[PBE0@PBE] Ga4AlAs5 (space group Cm), (010) surface, 6.1 Å film: computed smallest direct gap = 2.088 eV [experimental value: Al0.2Ga0.8As (alloy, F-43m): band gap = 1.7 eV (film, host layers of quantum well solar cell)]
[DFT (PBEsol)] Mg3Zn2O5 (space group R-3m), nitrogen-for-oxygen substitution (NO) (site 3 of 3), 1 out of 20: substitution energy = 5.0 eV
[PET-OMAD-S (machine-learned potential)] ScTaC2 (space group R-3m): volume = 11 Å³ per atom
[r2SCAN meta-GGA] CoNiSi2(010) (space group Pmn2_1), film 10.4 angstroms in thickness (remark: doubtful: it includes the strain energy of another functional's geometry): surface energy = 2.8 J/m²
[DFT (PBEsol)] NiCu3Al4 (space group P4/mmm), indium-for-aluminum substitution (InAl) (14-fold site), with 6.25% indium: lattice constant a = 2.935 Å, lattice constant c = 11.90 Å, mean distance from the doped site to its 14 nearest neighbours = 2.778 Å, change in volume per atom = 1.917 %
[PBE+D3(BJ)] GeS2 (germanium disulfide) (space group P4_2/nmc) (remark: doubtful): static permittivity = 10
[optB88-vdW] WMoS2Te2 (space group P-6m2), niobium-for-molybdenum substitution (NbMo), 1 out of 4: substitution energy = -1.5 eV
[r²SCAN+rVV10] C49 zirconium disilicide: density of states within about 0.2 eV of the Fermi level = 0.197 states/eV per atom
[DFT (PBEsol)] In2GaAlS6 (space group R3), neutral indium vacancy defect (VIn) (site 2 of 2), 30-atom supercell: mean outward shift of the defect site's first shell of neighbours = -0.096 Å, largest shift of a host atom = 0.281 Å
[AM05] In2GaAlSb4 (space group P3m1), -2.4% biaxial strain in the (0001) plane, indexed on the ordered cell: computed gap between filled and empty levels = 0.000 eV
[DFT-LDA] Ti2VCN2(010) (space group Immm), film 6.2 angstroms in thickness: work function = 3.8 eV
[PET-OMAD-S+D3(BJ) (machine-learned potential)] Bi4Sb2Te9 (space group C2/m), 2D form, 2 monolayers: cleavage energy = 0.8 J/m²
[r2SCAN meta-GGA] tr6-calcium disilicide, gallium-for-silicon substitution (GaSi) (site 1 of 2), 1 out of 16: density of states within about 0.4 eV of the Fermi level = 0.140 states/eV per atom
[DFT (PBE)] antifluorite lithium selenide, arsenic-for-selenium substitution (AsSe), 1 out of 16: substitution energy = 3.0 eV
[DFT (PBEsol)] RhO2 (space group P42/mnm), (100) surface, 6.7 Å film: work function = 6.3 eV
[HSE06@PBE] PbBr2 (lead bromide) (space group Cmce), 2D form, 3 monolayers: computed smallest direct gap = 3.520 eV [experimental value: bulk PbBr2 (Pnma): band gap = 4.1 eV (8 K, two-photon excitation spectroscopy)]
[DFT (PBE)] SnPbSTe(11-20) (space group R3m), film 11.0 angstroms in thickness: ionization potential = 4.4 eV
[DFT-LDA] NiPS3 (nickel phosphorus trisulfide) (space group C2/m), 2D form, layer count 1 (remark: not the ground state): net moment = 0.3 μB per atom
[MACE-MPA-0 (machine-learned potential)] Hf2Sn2S7Se (space group Cm), neutral selenium-on-sulfur antisite defect (SeS) (site 1 of 5), 24-atom cell, μi = μi(pure element): defect formation energy = 0.3 eV
[optB88-vdW] NbSe2 (space group R-3m), sheet, 2 layers: cleavage energy = 0.4 J/m²
[DFT (PBEsol)] MgCd2Co3O6 (space group Cm): net moment = 0.8 μB per atom
[DFT (PBEsol)] alpha-sodium metavanadate: lattice constant a = 10.65 Å, lattice constant b = 9.536 Å, lattice constant c = 5.897 Å, density = 2.874 g/cm³, mean distance to the nearest neighbour = 1.815 Å, β of the conventional cell = 109.8 ° [experimental value: a = 10.543, b = 9.458, c = 5.876 Å (powder XRD, on the paper's own axes), density = 2.91 g/cm³ (α, monoclinic, single crystal, calculated from measured cell, X-ray density)]
[DFT (PBE)] KLiTi4O8 (space group F-43m), neutral oxygen self-interstitial (O_i), 28-atom supercell: density of states within about 0.4 eV of the Fermi level = 0.224 states/eV per atom
[DFT (PBE)] Mg2Sn2As3 (space group R3m), neutral Mg-on-Sn antisite (6-fold site), 28-atom cell: mean outward shift of the defect site's first shell of neighbours = -0.046 Å, largest shift of a host atom = 0.178 Å
[r2SCAN meta-GGA] orthorhombic ZnSiN2 (space group Pna21), (100) surface, 10.5 Å film: surface energy = 2.2 J/m²
[rev-vdW-DF2] NbSSe (space group P-6m2), chlorine-for-selenium substitution (ClSe), 1 out of 8 (remark: doubtful: it includes the strain energy of another functional's geometry): substitution energy = -1.3 eV
[DFT (PBEsol)] K2ZrO3 (space group Pnma), Rb substitutional on K, 1 in 8: substitution energy = 0.1 eV
[r2SCAN meta-GGA] Hf4ZrC5 (space group Immm): volume = 13 Å³ per atom
[DFT (PBEsol)] HgZnTe2 (space group P3m1), arsenic-for-tellurium substitution (AsTe) (next to 1 Hg and 3 Zn), 1 out of 18: lattice constant a = 4.392 Å, lattice constant c = 7.328 Å, mean distance from the doped site to its 4 nearest neighbours = 2.457 Å, change in volume per atom = -1.938 %
[DFT (PBEsol)] SnO, In substituting for Sn in a sheet, 5.56% In (remark: doubtful: the average over energy may be far from the value at the Fermi level itself, and can even change the other way): density of states within about 0.4 eV of the Fermi level = 0.085 states/eV per atom
[DFT (PBE)] HfTi4N5 (space group I4/m): computed band gap = 0.0 eV
[DFT (PBEsol)] Sr2Ca2Bi2O(100) (space group Imm2), film 9.6 angstroms in thickness: mean distance to the nearest neighbour = 2.694 Å, distance between the film's outermost nuclei = 7.488 Å, shortest distance between two atoms = 2.219 Å